{"compound": "MnFeCo", "space_group": "I4mm", "method": "vdW-DF-cx", "remark": "doubtful", "magnetic moment per atom [μB/atom]": 0.28}
{"compound": "Li4AlGa3O8", "space_group": "P1", "system": "+1.2% biaxial strain in the (001) plane", "method": "PBEsol", "mean atomic volume [Å3/atom]": 10.8}
{"compound": "monoclinic silver(I,III) oxide", "system": "+0.8% biaxial strain in the (001) plane", "method": "PBE", "lowest zone-center optical phonon frequency (negative if imaginary) [cm^-1]": 52.11}
{"compound": "HfTaNb2N4", "space_group": "C2/m", "method": "PBE", "shortest bond length from N to its first coordination sphere [Å]": 2.161, "longest N–X distance (X = first-shell neighbor) [Å]": 2.382}
{"compound": "NiMo2", "space_group": "Fm-3m", "method": "SevenNet-0 (machine-learned potential)", "mean atomic volume [Å3/atom]": 16.0}
{"compound": "zinc-blende gallium(III) phosphide", "space_group": "F-43m", "method": "r2SCAN", "mean atomic volume [Å3/atom]": 20.6, "experiment": "volume 20.24 Å³/atom (diffraction)"}
{"compound": "Sb2SeTe2", "system": "sheet, +0.75% uniaxial strain along a shortest lattice vector", "method": "r2SCAN", "mean nearest-neighbor separation [Å]": 2.953, "vertical height h between the lowest and highest atoms [Å]": 7.228, "shortest bond length from Sb to its first coordination sphere [Å]": 2.810, "longest Sb–X distance (X = first-shell neighbor) [Å]": 3.175, "transverse in-plane strain ε_trans [%]": -0.226}
{"compound": "CoRhAl4", "space_group": "R-3m", "method": "PET-OMat-S (machine-learned potential)", "mean atomic volume [Å3/atom]": 16.0}
{"compound": "WHfO4", "space_group": "Cmmm", "method": "PBE", "mean atomic volume [Å3/atom]": 12.2}
{"compound": "SnGeSe4", "system": "ultrathin sheet, +1.2% biaxial strain in its plane", "method": "PET-OMAD-S (machine-learned potential)", "lowest zone-center optical phonon frequency (negative if imaginary) [cm^-1]": 62.55}
{"compound": "Fe2CoNi", "space_group": "P4/mmm", "system": "+3% shear strain between [001] and [100]", "method": "PBEsol", "D(E) averaged from about 0.4 eV below to about 0.4 eV above E_F [states/eV per atom]": 1.077, "degree of spin polarisation around E_F [%]": -68.41, "maximum site-projected spin moment [Bohr magnetons]": 2.720, "elastic strain energy [meV atom⁻¹]": 3.542, "shearing stress (τ) [GPa]": 3.462}
{"compound": "potassium niobium oxide", "space_group": "Amm2", "system": "+3% shear strain between [001] and [010]", "method": "GW (G0W0 from PBE)", "calculated band gap [eV]": 3.36}
{"compound": "TmZrSb", "space_group": "I4/mmm", "system": "+3.6% uniaxial strain along [110], other dimensions held", "method": "PBEsol", "magnetic moment per atom [μB/atom]": 0.43}
{"compound": "Nb3MoS7Se", "space_group": "P3m1", "system": "+1.5% biaxial strain in the (0001) plane, other dimensions held", "method": "LDA", "elastic strain energy [meV atom⁻¹]": 6.436, "average of the two in-plane principal stresses (tension taken as positive) [GPa]": 3.624}
{"compound": "Ba4PbTi5O15", "space_group": "P4/mmm", "system": "-1% uniaxial strain along [110]", "method": "MACE-MPA-0 (machine-learned potential)", "elastic strain energy [meV atom⁻¹]": 1.084, "uniaxial stress (+ tensile, − compressive) [GPa]": -2.684}
{"compound": "Mg3STe2", "space_group": "I-4m2", "method": "MACE-MPA-0 (machine-learned potential)", "Hill shear modulus [GPa]": 14.77, "E_VRH [GPa]": 39.69, "C11 [GPa]": 68.99, "C12 [GPa]": 23.69, "C13 [GPa]": 35.20, "C33 [GPa]": 54.94}